Calculated properties

[Stillinger-Weber (force field)] wurtzite cadmium sulfide, at p = 1.5 GPa: mean atomic volume = 24.2 Å³ per atom; vs experimental value: CdS (P63mc) at ambient pressure: volume 25.12 Å³/atom (diffraction)
[MACE-MPA-0 (machine-learned potential)] MoRhCo2 (space group P4/mmm): mean atomic volume = 12.7 Å³ per atom
[DFT (r2SCAN)] AgCuSn2 (space group P3m1): mean atomic volume = 20.8 Å³ per atom
[DFT-PBEsol] fluorite-type strontium chloride, -4.5% uniaxial deformation along [111]: mean atomic volume = 27.1 Å³ per atom; vs experimental value: unstrained SrCl2 (Fm-3m): volume 28.23 Å³/atom (diffraction)
[DFT (LDA)] fluorite-type PtGa2 (space group Fm-3m): mean atomic volume = 16.8 Å³ per atom; vs experimental value: volume 17.21 Å³/atom (diffraction)
[DFT-PBEsol] α-tin, at p = 2 GPa: mean atomic volume = 33.5 Å³ per atom; vs experimental value: Sn (Fd-3m) at ambient pressure: volume 34.19 Å³/atom (diffraction)
[PET-OMAD-S (machine-learned potential)] zinc silicon nitride (ZnSiN2) (space group R3m), (11-20)-plane biaxial strain: +4.5%: mean atomic volume = 11.2 Å³ per atom
[bond-order (force field)] ordered CdTe0.75Se0.25 (space group P-43m): mean atomic volume = 32.3 Å³ per atom
[DFT (LDA)] epsilon-tantalum nitride (space group P-62m), at p = 3 GPa: mean atomic volume = 10.9 Å³ per atom; vs experimental value: TaN (P-62m) at ambient pressure: volume 11.34 Å³/atom (diffraction)
[MEAM (force field)] fcc Ca (space group Fm-3m), at 1 GPa: mean atomic volume = 41.4 Å³ per atom; vs experimental value: Ca (Fm-3m) at ambient pressure: volume 43.34 Å³/atom (diffraction)
[DFT (r2SCAN)] antifluorite sodium oxide: mean atomic volume = 13.8 Å³ per atom; vs experimental value: volume 14.25 Å³/atom (diffraction)
[DFT-PBE] CaNi2Si2 (space group I4/mmm): mean atomic volume = 15.4 Å³ per atom
[DFT-PBEsol] cubic barium fluoride, at p = 2 GPa: mean atomic volume = 18.6 Å³ per atom; vs experimental value: BaF2 (Fm-3m) at ambient pressure: volume 19.86 Å³/atom (diffraction)
[DFT-PBEsol] L12 ScAl3 (space group Pm-3m): mean atomic volume = 16.9 Å³ per atom
[DFT-PBEsol] TiSi3C4 (space group P-4m2), (001)-plane biaxial strain: +2%: mean atomic volume = 11.2 Å³ per atom
[DFT-PBEsol] zinc-blende GaAs (space group F-43m), at 1.5 GPa: mean atomic volume = 22.2 Å³ per atom; vs experimental value: GaAs (F-43m) at ambient pressure: volume 22.59 Å³/atom (diffraction)
[MACE-MPA-0 (machine-learned potential)] potassium (K) (space group Im-3m), (110)-plane biaxial strain: -2.4%: mean atomic volume = 73.1 Å³ per atom; vs experimental value: unstrained K (Im-3m): volume 71.77 Å³/atom (66 K, diffraction)
[Tersoff (force field)] ordered Si0.5Ge0.5 (space group P-3m1), +1.2% uniaxial deformation along [0001]: mean atomic volume = 21.4 Å³ per atom
[DFT (LDA)] AlBP2 (space group R3m), -2% uniaxial deformation along [11-20]: mean atomic volume = 15.5 Å³ per atom
[SevenNet-0 (machine-learned potential)] cubic ReO3 (space group Pm-3m), at 20 GPa: mean atomic volume = 12.7 Å³ per atom; vs experimental value: ReO3 (Pm-3m) at ambient pressure: volume 13.02 Å³/atom (diffraction)
[vdW-DF-C09] AuGa2 (space group Fm-3m), -1.5% biaxial strain in the (001) plane: mean atomic volume = 19.4 Å³ per atom; vs experimental value: unstrained AuGa2 (Fm-3m): volume 18.57 Å³/atom (diffraction)
[PBE+D3] aluminum antimonide (AlSb): mean atomic volume = 29.7 Å³ per atom; vs experimental value: volume 28.86 Å³/atom (diffraction)
[r²SCAN+D3(BJ)] BAl2P3 (space group P3m1): mean atomic volume = 17.4 Å³ per atom
[DFT-PBE] AlTaC2 (space group R-3m): mean atomic volume = 10.5 Å³ per atom